Calculated properties

Compound  Space group  System  Functional  Remark  Result  measured
HfNi7  P-6m2  -  PBEsol  -  bulk elastic modulus 209 GPa  -
C6H9N3Te2  P21  -  rVV10  -  atomic volume 13 Å³/atom  -
B7N4P3  I-4m2  ε_[100] = +1%, uniaxial  r²SCAN  -  theoretical minimum vertical band gap 1.008 eV  -
Pb2Mg3S4Se  R3m  -  TM  -  theoretical minimum vertical band gap 1.177 eV  -
Pb2MgS3  I4/mmm  -  HSE06  -  theoretical band gap Eg 1.8 eV  -
TaPt6Sb  P4/mmm  -  PBEsol  -  bulk elastic modulus 229 GPa  -
Pt6GeSi2  Fmmm  -  PET-OMAD-S (machine-learned potential)  -  wavenumber of the lowest-lying optical phonon at the Brillouin zone centre (negative if imaginary) 52.88 cm-1  -
Fe2Co3Cu3  P-4m2  -  PET-OMat-S (machine-learned potential)  -  formation energy from the elements 0.1 eV per atom  -
Ta4CrW3N4  I4mm  +1.5% biaxial strain in the (001) plane  PBEsol  -  density of electronic states g(E) within roughly 0.4 eV on either side of the Fermi level 0.316 states/eV per atom; strain energy 11.45 meV per atom; mean in-plane stress σ∥ (positive = tensile) 10.07 GPa  -
Cd5OTe4  I-4m2  under 1 GPa pressure  PBEsol  -  atomic volume 29 Å³/atom  -
Rb2SiH6  Fm-3m  -  BLYP  without LO-TO splitting  ω_max(Γ) 1751 cm-1  highest zone-centre phonon = 1742 cm⁻¹ (powder, Raman)
C5H5N3O  P-1  under 6 GPa pressure  HSE06+D3(BJ)  without LO-TO splitting  ω_max(Γ) 3616 cm-1  -
HfSnSe4  P-3m1  +2% (0001) biaxial strain, out-of-plane dimension fixed  GW (G₀W₀@PBE)  -  theoretical band gap Eg 1.1 eV  -
Ir3Ga  Fm-3m  -  r²SCAN  -  atomic volume 15 Å³/atom  -
Cr2P  Fm-3m  -  LDA+U+SOC  -  magnetic moment 2.1 μ_B/atom  -
zinc-blende HgS  -  +1.5% (001) biaxial strain, out-of-plane dimension fixed  HSE06  -  theoretical band gap Eg 0.3 eV  HgS (F-43m): optical gap = 0.54 eV (film, absorption edge from transmission and reflection)
Mn2Co4AlGe  R-3m  -  PBEsol  -  magnetic moment 1.1 μ_B/atom  -
AcAgSeO6  P312  using the AcAgTeO6 cell parameters  r²SCAN  -  density of electronic states g(E) within roughly 0.2 eV on either side of the Fermi level 0.893 states/eV per atom  -
YAg2Si2  I4/mmm  -  HSE06  -  theoretical band gap Eg 0.0 eV  -
NaBeBi  P4/nmm  -  PBEsol  without LO-TO splitting  ω_max(Γ) 441 cm-1  -
Ta3N5  Cmcm  ε_[100] = +1.5%, uniaxial  r²SCAN  -  me* 0.45 mₑ  -
Hg2MgSeTe2  P3m1  -  PBE0  -  theoretical band gap Eg 1.1 eV  -
BaBi2Al2O7  R32  -  PBEsol+D3  -  me* 0.86 mₑ  -
Al3GaS4F4  P3m1  -  GAM  doubtful: it includes the strain energy of another functional's geometry  formation energy from the elements -1.6 eV per atom  -
ordered In0.75Ga0.25As0.75Sb0.25  Amm2  using the In3GaP3Sb cell parameters  r²SCAN  -  θD from the mean sound velocity 251.7 K  -
C10Br22  P-1  -  HSE06+D3(BJ)  -  atomic volume 25 Å³/atom  -
TaAg5  C2/m  -  SOGGA  -  density of electronic states g(E) within roughly 0.2 eV on either side of the Fermi level 0.392 states/eV per atom  -
Ga2AlB2As5  R3m  R3m-ordered, unlike-pair fraction 10%  r²SCAN  -  atomic volume 19 Å³/atom  -
UCd2O5  C2/c  +3% biaxial strain parallel to (001)  PBEsol  -  total (electronic + ionic) dielectric constant 16  -
Al3Mo2Cu  P4/mmm  -  LDA  -  atomic volume 14 Å³/atom  -
LuOF  R-3m  -  PBEsol  -  theoretical band gap Eg 5.1 eV  -
CoCr2SnO6  R3  -  SevenNet-0 (machine-learned potential)  -  bulk elastic modulus 172 GPa  -